First-principles data

Compound; Symmetry; Case; Functional; Remark; Result; measured
MoReS2Se2; P3m1; -; r2SCAN; -; N(E) within ~0.2 eV of EF 0.474 states/eV per atom; -
paraelectric lithium tantalate; -; -; HSE06@PBE; -; calculated bandgap energy 5.09 eV; LiTaO3 (R3c): band gap 4.8 eV (powder, UV-vis diffuse reflectance)
Al4P3As; P-4m2; (001) biaxial strain, ε = +2.25%; PBE; without LO-TO splitting; highest optical phonon frequency at Γ 433 cm-1; -
VSnS4; P2/m; (100) biaxial strain, ε = -3%; LDA; -; "N(E) within ~0.2 eV of EF 0.476 states/eV per atom; degree of spin polarisation around EF 42.72 %; largest on-site spin moment 0.742 Bohr magnetons"; -